RhGe [Pnma] | SCAN | density of states N(E) averaged over approximately EF ± 0.4 eV 0.418 states/eV per atom
NbMoNi₆ [Pmm2], (1+1) SL | PBE | density 9.264 g/cm³ | average nearest-neighbor distance ⟨dNN⟩ 2.508 Å | lattice constant a 4.248 Å | unit-cell parameter b 5.069 Å | lattice constant c 4.504 Å | mean Nb–neighbor distance (12 nearest neighbors) 2.596 Å
Al₃PAsSb [P3m1] | PET-OMAD-S (machine-learned potential) | V/N 23.9 Å³ per atom
Al₂LaSbO₆ [P4/mmm], (2+2) SL | MACE-MPA-0 (machine-learned potential) | V/N 11.0 Å³ per atom
ScBN₂ [P3m1] | WC | computed Eg 1.92 eV
ZrN [P63/mmc] | TPSS | V/N 12.1 Å³ per atom; vs lab value: ZrN (Fm-3m): volume = 11.99 Å³/atom (diffraction)
SnPbSeTe [P4/mmm] | PBE | lattice constant a 4.482 Å | lattice constant c 6.305 Å | density 6.981 g/cm³ | average nearest-neighbor distance ⟨dNN⟩ 3.152 Å | mean Te–neighbor distance (6 nearest neighbors) 3.164 Å
SnS₂, 2D form, untwisted bilayer, S over a subsurface S site of the other layer | rVV10 | electron affinity χ 5.38 eV
ordered PbS₀.₅Se₀.₂₅Te₀.₂₅ [Pm] | PBEsol | V/N 28.9 Å³ per atom
CrNF [Cmmm] | HSE06 | net magnetization 0.67 μB/atom
PdCoGeSi [Pm] | PBEsol | density of states N(E) averaged over approximately EF ± 0.4 eV 0.378 states/eV per atom
W3Re [P2/m] | r²SCAN | V/N 15.6 Å³ per atom
InGaSe2, sheet, two layers, parallel, Se over Se | HSE06 (remark: doubtful) | ionization potential (IP) 6.28 eV
WS₂, 2D form, bilayer, parallel stacking, S over S | LDA | interlayer binding energy of the bilayer 0.075 J m⁻²
ordered Cd₀.₅Zn₀.₅S [P3m1] | Stillinger-Weber (force field) | V/N 22.2 Å³ per atom
Cd4BiAsCl2 [P3m1], 1 + 1 superlattice | PW91 | density of states N(E) averaged over approximately EF ± 0.4 eV 0.186 states/eV per atom